When LiSrAlF6 (LiSAF) is calculated with r²SCAN0, the computed E_gap is 11.08 eV. In the lab, LiSrAlF6 (P-31c) shows an optical gap of 10.4 eV (optical absorption edge).
When PbCuAsS3 in Pmn2_1, No. 31 (based on the r2SCAN crystal structure) is calculated with DD-RSH-CAM with spin-orbit coupling, the computed E_gap is 1.48 eV. Experiment gives it a band gap of 1.33 eV (295 K).
We ran HSEsol on spinel ZnGa2O4 and found that its computed E_gap is 4.50 eV.
When Cs2HfF6 in P-3m1, No. 164 is calculated with r²SCAN0, the computed E_gap is 10.89 eV.
When Ba2BiInS5 in Cmc2_1, No. 36 is calculated with PBE0, the computed E_gap is 2.99 eV. When it is measured, the band gap is 1.55 eV (UV-vis-NIR optical absorption).
We ran HSE06, corrected for spin-orbit coupling on rutile SnO2 in P42/mnm and found that its computed E_gap is 2.94 eV. When it is measured, the band gap is 3.6 eV (bulk).
When NaCl-type YbAs is calculated with B3LYP, the computed E_gap is 0.00 eV. Experiment gives it a band gap of 0 eV (a metal, no gap).
We ran DFT-HSE06 on CdI2-type MnI2 (at the r2SCAN+U+rVV10 geometry) and found that its computed E_gap is 3.27 eV. In experiments on MnI2 (P-3m1), the band gap is 4.4 eV (film, 1 layer, scanning tunnelling microscopy and spectroscopy).
When weissbergite (TlSbS2) in P-1 (on the r2SCAN+rVV10 structure) is calculated with QSGW with the vertex, the computed E_gap is 2.28 eV. When TlSbS2 (P-1) is measured, the band gap is 1.67 eV (direct).
When Rb4Ge(P2S6)2 in C2/c, No. 15 (using the r2SCAN-rVV10 relaxed structure) is calculated with CAM-B3LYP, the computed E_gap is 5.94 eV. When Rb4Ge(P2S6)2 (monoclinic) is measured, the band gap is 3.0 eV.
We ran HSE06+D3 on ThOSe in P4/nmm, No. 129 and found that its computed E_gap is 1.39 eV. Measurements on it find a band gap of 1.65 eV (single crystal, single-crystal optical absorption).
We ran HISS on Ga4SnS7 in Pc (on the r2SCAN structure) and found that its computed E_gap is 3.66 eV. Experiment gives it a band gap of 3.1 eV (monoclinic).
We ran DFT-PBE on Li2BeF4 in R-3 and found that its computed E_gap is 7.67 eV.
When MgNb2O6 in Pbcn is calculated with r²SCAN0, the computed E_gap is 6.41 eV. As measured, it has an optical gap of 4.2 eV (single crystal, 15 K, optical absorption edge).
We ran r²SCAN0 on TiBr4 in Pa-3 and found that its computed E_gap is 4.99 eV.
When Tm2CdS4 thiospinel (based on the r2SCAN crystal structure) is calculated with G0W0 from PBE (remark: 4f levels left out), the computed E_gap is 2.45 eV. When it is measured, the optical gap is 2.4 eV (spinel, approximate, optical absorption).